At the PET-OMat-S (machine-learned potential) level, indium (In) (space group Im3̄m, cubic) shows an atomic volume of 27.7 Å3/atom. Experimentally, In (I4/mmm) has a volume of 26.02 Å³/atom (diffraction). At the HSE06 hybrid DFT level, In2GaAs3 (space group I-4m2) (-1.6% biaxial strain in the (001) plane) shows a calculated direct band gap of 0.392 eV. According to r2SCAN meta-GGA, cubic perovskite cesium magnesium fluoride has an ε(0) of 7.1. According to DFT (PBEsol), Si₅Sn (space group I4̄m2, tetragonal) (-1.2% uniaxial deformation along [100]) (remark: doubtful: the gap is so narrow that the bands may be crossed or inverted) has a calculated E_gap of 0.11 eV. According to DFT (PBE), ordered Ge₀.₅Si₀.₅S₂ (space group I4̄, tetragonal) (+1.5% uniaxial deformation along [001]) has an atomic volume of 24.2 Å3/atom. At the DFT (PBE) level, D022 Pd₃Ta (space group I4/mmm, tetragonal) shows a formation energy from the elements of -0.48 eV per atom. When Pd3Ta (I4/mmm) is measured, the formation enthalpy is -144.4 kJ/mol (direct synthesis calorimetry at 1473 K). At the PW91 level, C₆Si₅Sn (space group P3m1, trigonal) shows an electron effective mass m* of 0.45 m0. At the DFT (PBEsol) level, a sheet of Bi2OSe2 (on the lattice of Bi2OS2) shows a conduction band minimum below the vacuum level of 3.99 eV. According to revPBE, CaO₃V (space group Pm3̄m, cubic) (in the unit cell of CaSnO₃) has a density of states within about 0.2 eV of the Fermi energy of 0.394 states/eV per atom, a spin polarization near the Fermi level of 91.53 % and a highest spin magnetic moment among all atomic sites of 0.916 Bohr magnetons. According to PET-MAD-S 1.6 (machine-learned potential), NaAgO (space group I4/mmm) has an atomic volume of 17.0 Å3/atom. Experimentally, NaAgO (I4/mmm) has a volume of 17.43 Å³/atom (diffraction). At the DFT (PBE) level, geikielite (MgTiO3) (space group R-3) (at 10 GPa) shows a calculated direct band gap of 3.755 eV. Experiment gives MgTiO3 (geikielite, R-3) at ambient pressure a band gap of 3.7 eV. According to r2SCAN meta-GGA, ordered Hf₀.₅Zr₀.₅SnO₄ (space group P2, monoclinic) has a crystal density of 7.262 g/cm^3, an average nearest-neighbor distance of 2.035 Å, a unit-cell edge length a of 4.882 Å, a unit cell dimension b of 5.718 Å, a lattice constant c of 5.203 Å and a β (conventional cell) of 90.47 degrees. According to DFT (PBEsol), N₅TiW₄ (space group I4/m, tetragonal) (at 3 gigapascals) has a calculated E_gap of 0.00 eV. According to DFT (PBE), GaMg₁₀Tl (space group C2, monoclinic) ((001)-plane biaxial strain: -1.5%) has a density of states within about 0.4 eV of the Fermi energy of 0.394 states/eV per atom and an average in-plane normal stress (+ tensile, − compressive) of -0.909 GPa. At the WC level, ordered Ge₀.₂₅Si₀.₇₅C (space group P3m1, trigonal) (-1.5% uniaxial deformation along [0001]) shows an electron effective mass m* of 0.35 m0. According to PET-OMat-S+D3(BJ) (machine-learned potential), rutile titanium dioxide (space group P4₂/mnm, tetragonal) ((001)-plane biaxial strain: -1%) has a total energy per atom referenced to zero strain of 2.306 meV per atom and an average in-plane normal stress (+ tensile, − compressive) of -3.563 GPa.